Calculated properties

r2SCAN run on InTe, slab cut parallel to the (001) plane, about 9 Å thick finished: density of states N(E) averaged over approximately E_F ± 0.2 eV = 0.407 states/eV per atom
PBE run on MoC in F-43m (remark: doubtful: it includes the strain energy of another functional's geometry) finished: E_f = 0.40 eV per atom; vs measured: MoC (phase not stated): formation enthalpy -2 kcal/mol (298 K)
PBE run on trigonal CuAlNCl in P3m1 (remark: doubtful) finished: direction-averaged hole mass m_h (harmonic mean) = 3.836 mₑ
PBEsol run on TaNb3N4 in P-6m2, neutral H interstitial, 24-atom cell, from the pure elements finished: energy of formation = 0.77 eV
PBE+D3(BJ) run on In3GaSe4 in P3m1, neutral O interstitial, 32-atom cell finished: maximum host-atom displacement = 0.422 angstrom
LDA run on TaS2, neutral tantalum vacancy (VTa) in a sheet, 36-atom cell, S-rich (remark: doubtful) finished: energy of formation = 0.80 eV
MACE-MPA-0+D3(BJ) (machine-learned potential) run on monoclinic BiSb3Se6 in Cm, two-dimensional structure, 1 layer finished: energy of cleavage = 0.35 J m-2
HSE06 run on Ga5PAs4 in Cm finished: computed largest E_g near the Fermi energy = 1.625 eV, computed HOMO-LUMO energy gap ΔE_HL = 1.625 eV; vs measured: Ga5PAs4 (alloy, F-43m): band gap 1.62 eV (300 K)
PBE run on orthorhombic In2O3 in Pbcn, (010) facet, 11.2 Å film finished: electron affinity χ = 6.14 eV; vs measured: In2O3 (Ia-3): electron affinity 4.5 eV
MACE-MPA-0+D3(BJ) (machine-learned potential) run on monoclinic ordered HfSi0.5Ge0.5O4 in Cm finished: mean atomic volume = 25.9 Å³/atom
WC run on CuZnSe2 in R3m, Ga substituting for Cu, 1 in 7 finished: density of states N(E) averaged over approximately E_F ± 0.4 eV = 0.435 states/eV per atom
r2SCAN run on rhombohedral ordered Cd0.4Hg0.2Zn0.4S in R3m, (11-20) facet, 8.0 Å film finished: surface energy γ = 0.35 J m-2
MACE-MPA-0 (machine-learned potential) run on tetragonal Ga3NSb2 in I-4m2, (100) facet, 5.8 Å film finished: surface energy γ = 0.27 J m-2
PBEsol run on In4GaAs5 in Cm, Ge substituting for As (site 1 of 5), 1 in 15 (remark: doubtful) finished: substitution energy = 1.11 eV
PET-OMat-S (machine-learned potential) run on trigonal Ge6S3Se2Te in P3m1 finished: bulk modulus = 35 GPa
PBE run on cubic Pt in Fm-3m, neutral vacancy (VPt), 27-atom cell finished: density of states N(E) averaged over approximately E_F ± 0.4 eV = 1.501 states/eV per atom
vdW-DF run on rhombohedral NiBr2 in R-3m, indium substituting for nickel (InNi), 8.33% In finished: computed largest E_g near the Fermi energy = 0.720 eV, computed HOMO-LUMO energy gap ΔE_HL = 0.000 eV; vs measured: undoped NiBr2 (R-3m): band gap 3.5 eV (single crystal, 100 K, photoconductivity)
PBEsol run on SnGeSi4 in P-1 finished: direction-averaged hole mass m_h (harmonic mean) = 0.161 mₑ, maximum zone-centre vibrational frequency of the computational cell = 494.8 cm⁻¹, energy relative to the composition-weighted average of GeSi2 and SnSi2 in their C2/m forms = 3.255 meV atom⁻¹
PBEsol run on orthorhombic SrPbHfTiO6 in Pmmm finished: electron effective mass m* = 0.71 mₑ
HSE03 run on zinc-blende GaAs in F-43m, (110) surface, 8.0 Å film finished: IP = 5.27 eV; vs measured: ionisation energy 5.5 eV (zinc blende, single crystal, (110) face, cleaved in UHV)
r2SCAN run on wurtzite AlN in P63mc, (10-10) facet, 5.4 Å film (remark: doubtful: it includes the strain energy of another functional's geometry) finished: surface energy γ = 2.25 J m-2
PBE run on monoclinic ordered In0.5Ga0.5AlO3 in Cm finished: mean separation ⟨d⟩ between aluminum and its 4 closest neighbors = 1.796 angstrom
PBE run on PdAsP in Cc finished: electron effective mass m* = 0.30 mₑ
LDA run on monoclinic HgP4 in P21/c, (010) facet, 13.0 Å film finished: electron affinity χ = 4.67 eV